Computed values

r2SCAN meta-GGA run on tetragonal Ga2Co4Sc9Ge [P4/mmm] finished: elastic shear modulus = 51 GPa, Young's modulus (Y) = 127 GPa
G₀W₀@r2SCAN run on tetragonal AlP [P4_2/mnm] finished: calculated minimum direct band gap (G0W0+SOC) = 2.96 eV, calculated E_g,dir − E_g (G0W0+SOC) = 0.07 eV
r2SCAN meta-GGA run on trigonal Au8Sc7LaGe8 (10-12) surface [P3m1] finished: E_surf = 1.16 J/m^2
derived from HSE06, and from the study of a defect (r2SCAN, against HSE06's band edges) run on orthorhombic Al7YN8 [Pmc2_1], Be incorporated on the Al sublattice finished: distance from the dopant's acceptor transition level to the nearer of the VBM and CBM = 1.47 eV
r2SCAN meta-GGA run on hexagonal Hf2SiC [P6_3/mmc] finished: density ρ = 10.67 g/cm³, energy relative to the most stable decomposition products = 126 meV/atom, cohesive energy per atom = 7.10 eV per atom, total DOS at the Fermi energy = 0.34 per eV per atom
r2SCAN+rVV10 run on cubic Cu2KPSe4 [P2_13] finished: volume = 23.9 Å³/atom
r2SCAN meta-GGA run on trigonal Dy7As3Se6 [P-31m] finished: elastic shear modulus = 38 GPa, Young's modulus (Y) = 94 GPa
r2SCAN meta-GGA run on Heusler SnHfCo2 [Fm-3m] finished: largest site-resolved magnetic moment = 1.23 Bohr magnetons, μ_0M_s = 0.39 T, unsigned degree of spin polarisation at E_F = 100 %, lowest energy among non-FM spin configurations, referenced to FM = 128 meV per magnetic atom [experiment: saturation moment per atom = 0.3875 μB]
r2SCAN+rVV10 run on orthorhombic SnIn4Se2S6 [Pmma] finished: volume = 24.4 Å³/atom
r2SCAN+U+rVV10 run on monoclinic Nb2CuSr3O9 [C2/m] finished: elastic shear modulus = 69 GPa, Young's modulus (Y) = 180 GPa
r2SCAN+rVV10 run on triclinic ordered NbSe0.5S2.5 [P-1] finished: K_0 = 44 GPa
HSE06 hybrid DFT run on Nd2Si2O7 [P-1] finished: high-frequency dielectric constant ε_∞ = 3.27, frequency of the softest optical mode at the Brillouin-zone center = 45 cm-1, wavenumber of the highest vibrational mode at the Brillouin zone center with TO–LO splitting = 1084 cm-1
r2SCAN+U+rVV10 run on Cu3(BO3)2 [P-1], (101) surface (remark: may be polar) finished: E_surf = 0.92 J/m^2
HSE06 with spin-orbit coupling run on rhombohedral BiNaTeSe [R3m] finished: calculated electronic band gap = 0.93 eV
r2SCAN+rVV10 run on monoclinic TcB3O8 [P2_1] finished: K_0 = 35 GPa
rev-vdW-DF2 run on rhombohedral Zr3K2Te4 [R3m] finished: volume = 29.9 Å³/atom